First-principles data

Crystal & Symmetry & Case & Theory & Remark & Result & experiment \\
\hline
MgCuSn & P-6m2 & - & r2SCAN+rVV10 & - & volume per atom 19 Å^3/atom & MgCuSn (F-43m): volume = 20.09 Å³/atom (diffraction) \\
Cu5AgBe4 & P4/m & - & r2SCAN meta-GGA & - & heat of formation 0.0 eV atom⁻¹ & - \\
Ta2Ni3Si & P63/mmc & - & r2SCAN meta-GGA & - & volume per atom 13 Å^3/atom & - \\
Li2ThAs2 & P-3m1 & - & r2SCAN+rVV10 & - & heat of formation -1.2 eV atom⁻¹ & - \\
Ba5Hf2W2O15 & P-3m1 & temperature: 300 & r2SCAN meta-GGA & - & lattice thermal conductivity along the c axis at 300 K (BTE, r2SCAN) 2.24 W/m·K & - \\
TbThSe2 & R-3m & - & linear response in r2SCAN & - & e-ph coupling parameter λ from the r²SCAN meta-GGA 0.98 & - \\
Mg3VO4 & R-3m & temperature: 300 & r2SCAN+U & without scattering by spins & phonon thermal conductivity κph in the direction where it is highest, from the Boltzmann equation with r2SCAN+U at 300 K 32.39 W/m·K; r2SCAN+U BTE mean phonon thermal conductivity at 300 K neglecting phonon-isotope scattering 30.92 W/m·K; κL along a at 300 K (BTE, r2SCAN+U) 32.39 W/m·K; lattice thermal conductivity along the b axis at 300 K (BTE, r2SCAN+U) 32.39 W/m·K; κL along c at 300 K (r2SCAN+U, phonon BTE) 20.78 W/m·K & - \\
Sr8Ti8N15 & P-4m2 & - & r2SCAN meta-GGA & - & volume per atom 15 Å^3/atom & - \\